compound	symmetry	case	method	remark	result	experiment
Ba3 O8 V2	R-3m, rhombohedral	-	r²SCAN	-	largest spin moment on one atom 0.000 μB	-
O7 Rb1 Sb1 V2	P2/c, monoclinic	-	r²SCAN	-	largest spin moment on one atom 1.040 μB	-
Na1 Ni1 O2	P21/c, monoclinic	-	AM05	-	largest spin moment on one atom 0.705 μB	Na1 Ni1 O2 (monoclinic Jahn-Teller distorted layered structure, C2/m): ordered moment = 1 μB (powder, for Ni, neutron diffraction)
Ag1 F4 Fe1	Cmmm, orthorhombic	-1.5% uniaxial deformation along [100], cell otherwise fixed	PBE+U	-	largest spin moment on one atom 4.273 μB; energy relative to the unstrained cell 1.340 meV/atom; uniaxial stress, positive in tension -2.060 GPa	-
WVS3Se	P3m1	+3% uniaxial strain along [11-20], other dimensions held	HSE03	-	largest spin moment on one atom 1.033 μB	-
Cs1 O9 Ti3 V1	Pmn21, orthorhombic	-	r²SCAN	-	largest spin moment on one atom 0.000 μB	-
Cu1 Li1 Mn2 O4	P-1, triclinic	(001)-plane biaxial strain: -1.2%	GGA-PBE	-	largest spin moment on one atom 3.643 μB; energy relative to the unstrained cell 2.467 meV/atom; mean in-plane stress, positive in tension -2.428 GPa	-
Cr1 Li2 Mn1 O4	C2/c, monoclinic	-	PBE+U	-	largest spin moment on one atom 3.840 μB	-
Bi1 Li1 O4 V1	Imma, orthorhombic	-	r²SCAN	-	largest spin moment on one atom 1.070 μB	-
Cr1 Hf1 N2	Imm2, orthorhombic	-	GGA-PBE	-	largest spin moment on one atom 1.997 μB	-
V3Pb2O9	Cc	-	r²SCAN	-	largest spin moment on one atom 1.000 μB	-
Mn1 O3 Ti1	Imma, orthorhombic	-	LDA	not the ground state	largest spin moment on one atom 4.657 μB	Mn1 O3 Ti1 (R-3): ordered moment = 4.529 μB (for Mn, 5 K, neutron powder diffraction)
In2 O3 S3 V2	C2, monoclinic	AFM, alternating (100) planes	HSE	-	largest spin moment on one atom 1.414 μB	-
Fe1 O4 Ta1	F222, orthorhombic	+1.6% uniaxial deformation along [100], cell otherwise fixed	GGA-PBEsol	-	largest spin moment on one atom 3.718 μB; energy relative to the unstrained cell 3.232 meV/atom; uniaxial stress, positive in tension 5.613 GPa	unstrained Fe1 O4 Ta1 (P42/mnm): ordered moment = 2.96 μB (for Fe, 77 K)
As1 Fe1 Mn1	P-62m, hexagonal	-	r²SCAN	-	largest spin moment on one atom 3.486 μB	As1 Fe1 Mn1 (Cu2Sb type, P4/nmm): ordered moment = 3.6 μB (for Mn, M(II) site, mainly Mn)
Fe2 Mn1 Ni1 O6	P-1, triclinic	-	PBE+U	-	largest spin moment on one atom 4.240 μB	-
Bi1 Mn2 O6 Sc1	R3, rhombohedral	ε_biax = -2.4% in the (0001) plane, all other strains zero	GGA-PBE	-	largest spin moment on one atom 3.919 μB; mean in-plane stress, positive in tension -10.52 GPa	-
Cl4 Cr3 In1 O4	-	sheet	GGA-PBE	-	largest spin moment on one atom 3.102 μB	-
Fe3 La4 Mn1 O12	P-1, triclinic	-	r²SCAN	-	largest spin moment on one atom 4.010 μB	-
Ga1 Mn1 Pt2	Fm-3m, cubic	at the lattice parameters of Co2MnGa	r²SCAN	-	largest spin moment on one atom 3.519 μB	-
Co1 O8 Pb2 V2	P21/m, monoclinic	-	r²SCAN	-	largest spin moment on one atom 2.610 μB	-
Ba1 Bi2 Cr2 O7	C2, monoclinic	-	r²SCAN	-	largest spin moment on one atom 2.710 μB	-
Cd1 Mn1 Se1 Te1	Cm, monoclinic	uniaxial [100] strain of -1.5%	GGA-PBEsol	-	largest spin moment on one atom 3.936 μB; energy relative to the unstrained cell 0.710 meV/atom; uniaxial stress, positive in tension -0.510 GPa	-
As1 Rb2 V1	P212121, orthorhombic	-	GGA-PBE	-	largest spin moment on one atom 2.570 μB	-
Cs1 I3 Mn1	P63/mmc, hexagonal	(0001)-plane biaxial strain: -1.2%	PBE+U	-	largest spin moment on one atom 4.573 μB	unstrained Cs1 I3 Mn1 (P63/mmc): ordered moment = 3.7 μB (for Mn, at a low temperature, by neutron scattering)
Re1 Te4 Ti1	P-6m2, hexagonal	at 2 GPa	rev-vdW-DF2	doubtful	largest spin moment on one atom 0.144 μB	-
Fe1 Nb10 Sn7	P-31m, trigonal	-	GGA-PBE	-	largest spin moment on one atom 2.330 μB	-
Cl2 Ni1	-	sheet	LDA	-	largest spin moment on one atom 1.355 μB	-
Cu3 F12 Li1 V2	Cmmm, orthorhombic	-	r²SCAN	-	largest spin moment on one atom 1.830 μB	-
ordered MnSe0.5Te0.5	R-3m, rhombohedral	-	GGA-PBEsol	-	largest spin moment on one atom 3.991 μB	-
Fe1 Se2	P63/mmc, hexagonal	-	HSE	-	largest spin moment on one atom 2.719 μB	-
Gd1 La1 O2 Se1	P3m1, trigonal	at the lattice parameters of LaGdO2S	LDA	-	largest spin moment on one atom 6.872 μB	-